Calculated properties

Formula; Space group; System; Theory; Remark; Result; experimental value
ordered CdCuAs0.75P0.25; I4mm, #107; -; DFT-LDA; -; density of states within about 0.4 eV of the Fermi level 0.275 states/eV per atom; -
silver titanium sulfide (Ag4TiS4); I-42m, #121; -; PET-OMat-S (machine-learned potential); -; volume 23 Å³ per atom; -
ordered Cd0.5Hg0.25Zn0.25Te; P-4m2, #115; -; DFT-LDA; -; "shear modulus (Hill average) 16.80 GPa; Young's modulus (Hill average) 45.25 GPa; elastic constant C11 75.96 GPa; elastic constant C12 29.16 GPa; elastic constant C13 42.44 GPa"; -
ordered Mg0.5Hg0.5Te0.75Se0.25; Fmm2, #42; -; MS0; -; "hole mass (harmonic mean over directions) 0.208 m_e; energy of mixing from MgHgTe2 and MgHgSe2 in the P-4m2 structure 5.329 meV/atom"; -
ordered Sc2In0.5Al0.5; P-6m2, #187; -; GGA-PBEsol; without LO-TO splitting; highest zone-center phonon 285 cm⁻¹; -
Mg5NbO6; C2/m; -; GGA-PBEsol; doubtful: a missing or small moment may come from starting with too little spin, or none; bulk modulus 159 GPa; -
V2InN; P63/mmc; -; PBEsol+DMFT; -; "largest lasting moment of a d shell in the paramagnet 0.302 μB; largest instantaneous moment of a d shell 1.868 μB; mass enhancement of the quasiparticles 1.377"; -
rubidium sodium calcium fluoride (Rb2NaCaF6); Fm-3m, #225; -; HSE; -; formation energy -2.7 eV per atom; -
L12 CrPt3; Pm-3m; -; optB88-vdW; -; magnetic moment 0.7 μB per atom; saturation moment per atom 0.545 μB (Cu3Au type, 0 K, ordered state)
LaYLuF3Br6; Cm; -; PET-MAD-S 1.6+D3(BJ) (machine-learned potential); -; formation energy -3.0 eV per atom; -
In3GaP4; P-4m2; -; GW (G0W0@HSE06); -; calculated band gap 1.7 eV; In0.75Ga0.25P (P63mc): band gap 1.6 eV (nanostructure, 10 K, photoluminescence assigned to band-to-band emission)
Pd10ZnHg; C2/m; -; r²SCAN+D3(BJ)-ATM+SOC; -; volume 15 Å³ per atom; -
Li2ThGeSe3S; Pm; -; r²SCAN; -; "hole mass (harmonic mean over directions) 0.515 m_e; highest zone-centre vibration of the computed cell 276.1 cm⁻¹"; -
Ni3Pb; Pm-3m; -; HISS; without LO-TO splitting; highest zone-center phonon 235 cm⁻¹; -
brookite TiO2; Pbca; +1.6% uniaxial strain along [001]; GGA-PBEsol; -; volume 11 Å³ per atom; unstrained TiO2 (Pbca): volume 10.72 Å³/atom (diffraction)
ordered Mg0.5Zn0.5GeO3; C2/c, #15; -; GGA-PBEsol; doubtful; hole mass (harmonic mean over directions) 2.384 m_e; -